Ruddlesden-Popper Ba2ZrO4 [I4/mmm, no. 139] was studied in r²SCAN, where its average volume per atom equals 17 A^3/atom. In the lab, it shows a volume of 17.16 Å³/atom (diffraction).

Within HSE03, ScAg3Zn8 [P3m1, no. 156] is found to have an average volume per atom of 16 A^3/atom.

Ca2LaAlN [Cmmm, no. 65] was studied in r²SCAN, where its average volume per atom equals 25 A^3/atom.

Ti4FeNi [P4/mmm, no. 123] was studied in EAM (force field), where its average volume per atom equals 15 A^3/atom.

YVGe [P4/nmm, no. 129] was studied in GGA-PBEsol, where its average volume per atom equals 19 A^3/atom.

CaSnN2 [R-3m, no. 166] was studied in PET-OMAD-S (machine-learned potential), where its average volume per atom equals 13 A^3/atom.

CuPb2 [Fm-3m, no. 225] was studied in GGA-PBEsol, where its average volume per atom equals 24 A^3/atom.

Within r²SCAN, Nb3VO8 [C2/m] is found to have an average volume per atom of 14 A^3/atom.

Mo3Al4 [I4/mmm, no. 139] was studied in r²SCAN, where its average volume per atom equals 15 A^3/atom.

Within GGA-PBEsol, Ag2SnS2Te [Cmc21] is found to have an average volume per atom of 26 A^3/atom.

Within OFR2, IrNi2Ge2Si [P4mm, no. 99] is found to have an average volume per atom of 14 A^3/atom.

MgZrCo2 [Fm-3m, no. 225] was studied in EAM (force field), where its average volume per atom equals 16 A^3/atom.

Within rev-vdW-DF2, OsOCl2 [Immm, no. 71] is found to have an average volume per atom of 18 A^3/atom.

Within r²SCAN, V5Mo3 [P4/mmm, no. 123] is found to have an average volume per atom of 14 A^3/atom.

Within PET-MAD-S 1.6 (machine-learned potential), CaMgAuIn [Cmc2_1, no. 36] is found to have an average volume per atom of 23 A^3/atom.

V4Cr3 [Cm, no. 8] was studied in r²SCAN, where its average volume per atom equals 12 A^3/atom.